* NbCaO4 [P21/c]: HSE06 formation energy -2.57 eV atom⁻¹
* V3BiO9 [C2], no spin: r²SCAN formation energy -2.27 eV atom⁻¹
* ZnAuMg [Cmcm]: r²SCAN+rVV10 magnetization M 0.00 μB per atom
* BiIn2As [I-42d]: GGA-PBEsol compression modulus 44 GPa
* Co2PS3 [P21]: r²SCAN volume 13.6 A^3/atom
* calcium orthoplumbate (Ca2PbO4) [Pbam], (111) slab: r²SCAN IP 5.35 eV
* RhGaF6 [R-3]: r²SCAN0 formation energy -2.53 eV atom⁻¹
* BeHgSi2N4 (100) surface [I-4]: r²SCAN IP 5.48 eV
* rubidium metatitanate (Rb2TiO3) [Cmcm]: r²SCAN+rVV10 magnetization M 0.00 μB per atom
* rock-salt yttrium antimonide (001) surface [Fm-3m]: r²SCAN electron work function 4.07 eV
* Bi2Eu3S4F4 [I4/mmm]: r²SCAN+rVV10 mass density 6.83 g/cc, energy above the lowest-energy combination of other phases 16 meV per atom, cohesion energy 4.70 eV atom⁻¹, DOS at the Fermi level 1.09 per eV per atom
* AlCo14 (100) surface [P42/mnm]: r²SCAN surface energy σ 2.38 J/m²
* GaBeCuTe3 (010) surface [Cm], slab: large: the study of adsorption in HSE06 (starting from r²SCAN's structures) (remark: at this coverage) hydrogen adsorption energy calculated with the HSE06 hybrid functional 0.75 eV
* ordered GeSe0.75S0.25 [Pmn21]: HSE06 calculated minimum direct band gap 1.19 eV, bandgap calculated with spin–orbit coupling (SOC) 1.13 eV [lab value: GeSe0.75S0.25 (alloy, Pnma): band gap = 1.27 eV (nanostructure, diffuse reflectance)]
* Rb2ZnGeTe4 [I-42m]: r²SCAN+rVV10 shear modulus of elasticity 13 GPa, modulus of elasticity 33 GPa
* PtSbI [P42/mmc]: r²SCAN+rVV10 formation energy -0.38 eV atom⁻¹